Experimentally, Bi2Te3 (R-3m) has a volume of 33.87 Å³/atom (diffraction). rhombohedral bismuth telluride (R$\bar{3}$m) was studied in rev-vdW-DF2, where its volume per atom equals 35.2 Å^3/atom.
Within GGA-PBE, La$_{2}$Pt$_{2}$Sr (P4/mbm) is found to have a volume per atom of 28.0 Å^3/atom.
Within r²SCAN, Lu$_{2}$Rh$_{15}$Ru$_{2}$ (R$\bar{3}$m) is found to have a volume per atom of 15.4 Å^3/atom.
Within r²SCAN, Lu$_{2}$O$_{4}$Yb (Fd$\bar{3}$m) is found to have a volume per atom of 14.9 Å^3/atom.
When ZrH2 (I4/mmm) is measured, the volume is 9.09 Å³/atom (diffraction). Within r²SCAN, δ-zirconium dihydride is found to have a volume per atom of 9.2 Å^3/atom.
CoCs$_{2}$O$_{3}$ (C2/m) was studied in r²SCAN, where its volume per atom equals 22.1 Å^3/atom.
Within r2SCAN+rVV10, Ca2(CN2)Te (C2/m) is found to have a volume per atom of 20.2 Å^3/atom.
In experiments on K2S2O6 (P321), the volume is 17.40 Å³/atom (diffraction). Within GGA-PBE, K$_{2}$S$_{2}$O$_{6}$ (potassium dithionate) (P$\bar{3}$m1) is found to have a volume per atom of 17.2 Å^3/atom.
AsMnO$_{5}$Sc (C2/c) was studied in r2SCAN+U, where its volume per atom equals 13.1 Å^3/atom.
When ThAuSi (P-6m2) is measured, the volume is 21.81 Å³/atom (diffraction). Within r²SCAN, ThAuSi (P63/mmc) is found to have a volume per atom of 22.3 Å^3/atom.
AsCrTe (P2$_{1}$3) was studied in GGA-PBE, where its volume per atom equals 21.6 Å^3/atom.
Ga$_{2}$MnN$_{3}$ (Imm2) was studied in r²SCAN, where its volume per atom equals 11.6 Å^3/atom.
Experimentally, ZnP2O6 (C2/c) has a volume of 11.31 Å³/atom (diffraction). α-zinc metaphosphate was studied in r²SCAN, where its volume per atom equals 11.4 Å^3/atom.
Within r²SCAN, Zr4CdIn2 (Cmmm) is found to have a volume per atom of 21.9 Å^3/atom.
Within r2SCAN+U, BaCoF$_{6}$K (F$\bar{4}$3m) is found to have a volume per atom of 14.3 Å^3/atom.
AgGePt$_{4}$Sc (P4/mmm) (spin-paired calculation) was studied in r²SCAN, where its volume per atom equals 16.4 Å^3/atom.